First-principles data

intermetallic Ni₅Au (P4/mmm, No. 123); DFT (r2SCAN); atomic volume: 11.8 Å³ per atom
MnIrO₄ (manganese iridium oxide) (P2/m, No. 10), ε_biax = +1% in the (100) plane; r2SCAN+rVV10 (remark: doubtful); atomic volume: 11.2 Å³ per atom
BaYAgSe₃ (barium yttrium silver selenide) (Cmcm, No. 63), ε_biax = -1% in the (001) plane; MACE-MPA-0 (machine-learned potential); atomic volume: 27.2 Å³ per atom [measured: unstrained BaYAgSe3 (Cmcm): volume 26.36 Å³/atom (diffraction)]
NpFe₂Si₂ (neptunium iron silicide) (I4/mmm, No. 139), ε_biax = +4.5% in the (001) plane; DFT (PBEsol) (remark: doubtful); atomic volume: 15.0 Å³ per atom
Sr₃Ga₂As₄ (strontium gallium arsenide) (C2/m, No. 12), +1% axial strain in the [010] direction; DFT (r2SCAN); atomic volume: 27.7 Å³ per atom
intermetallic MoCo₅PtAl (Amm2, No. 38); DFT (PBEsol); atomic volume: 11.7 Å³ per atom
ordered AlP₀.₅As₀.₅ (R3m, No. 160), ε_biax = -2.4% in the (10-10) plane; DFT (LDA); atomic volume: 20.6 Å³ per atom
intermetallic U₂CoPtGa (Pmc2₁, No. 26); DFT (PBEsol); atomic volume: 17.4 Å³ per atom
Sn₃Ge₁₂Pb (P3m1, No. 156); DFT (PBEsol); atomic volume: 26.0 Å³ per atom
Ti₇Sb (titanium antimonide) (I4/mmm, No. 139); PET-MAD-S 1.6 (machine-learned potential); atomic volume: 17.7 Å³ per atom
copper metagermanate (CuGeO₃) (P2₁/c, No. 14), ε_biax = -1.5% in the (001) plane; DFT (PBEsol); atomic volume: 10.1 Å³ per atom [measured: unstrained CuGeO3 (Pmma): volume 11.98 Å³/atom (diffraction)]
ZrTi₂Se₆ (zirconium titanium selenide) (C2/m, No. 12); rev-vdW-DF2; atomic volume: 23.5 Å³ per atom
intermetallic Ti₂Ta₅ (I4/mmm, No. 139); EAM (force field); atomic volume: 18.0 Å³ per atom
MnBSbO (Pmc2₁, No. 26); DFT (PBEsol); atomic volume: 15.7 Å³ per atom
LaTaN₂O (Fmmm, No. 69), relaxed from Fmmm; hybrid DFT (HSE06); atomic volume: 13.0 Å³ per atom
Ta₂As₂SO (P-1, No. 2); DFT (PBEsol); atomic volume: 16.6 Å³ per atom
intermetallic CrMn₂ (Fd-3m, No. 227); vdW-DF3-opt1; atomic volume: 10.9 Å³ per atom
C₆H₁₂P₂O₈ (P-1, No. 2); r2SCAN+D3(BJ); atomic volume: 10.3 Å³ per atom
intermetallic Al₂Co₅Ni (I4/mmm, No. 139); hybrid DFT (HSE06) (remark: doubtful); atomic volume: 11.8 Å³ per atom
Ba₃FeTa₂O₉ (barium iron tantalum oxide) (P-3m1, No. 164), ε_biax = +1.5% in the (0001) plane; DFT (r2SCAN); atomic volume: 13.9 Å³ per atom
K₂ZnCl₂Br₂ (I4/mmm, No. 139); PET-OMat-S (machine-learned potential); atomic volume: 29.8 Å³ per atom
AuZnAs (P-43m); DFT (r2SCAN); atomic volume: 19.4 Å³ per atom
Ru4FeAl3 (P4/mmm), -0.75% uniaxial strain along [001]; DFT (PBEsol); atomic volume: 12.9 Å³ per atom
Sr₂Ru₄CuSb₃ (strontium ruthenium copper antimonide) (P-4m2, No. 115); DFT (PBEsol); atomic volume: 20.5 Å³ per atom
C₅H₁₃O₃P (P2₁/c, No. 14), under 1 GPa; rVV10 (remark: doubtful: the cell isn't fully relaxed); atomic volume: 8.3 Å³ per atom [measured: C5H13O3P (P21/c) at ambient pressure: volume 8.98 Å³/atom (100 K, diffraction)]
Sr₂Bi₂O₂Se₃ (C2/m, No. 12), ε_biax = -1.5% in the (001) plane; DFT (PBEsol); atomic volume: 23.5 Å³ per atom [measured: unstrained Sr2Bi2O2Se3 (P21/c): volume 24.33 Å³/atom (295 K, diffraction)]
LiZnSeH (R-3m, No. 166); PET-OMat-S (machine-learned potential); atomic volume: 16.4 Å³ per atom
TlSe-type InGaSe2 (I4/mcm); DFT (PBEsol); atomic volume: 24.5 Å³ per atom
ordered Hf₂.₅Ti₁.₅Cr₃ (Pm, No. 6); PET-OMat-S (machine-learned potential); atomic volume: 16.4 Å³ per atom
intermetallic Co₄Ni (Immm, No. 71); DFT (PBEsol); atomic volume: 10.4 Å³ per atom
intermetallic Mg₂Nb₂Sc (I4/mmm, No. 139); DFT (PBEsol); atomic volume: 19.5 Å³ per atom
Lu2S2Te (Immm); DFT (LDA); atomic volume: 26.2 Å³ per atom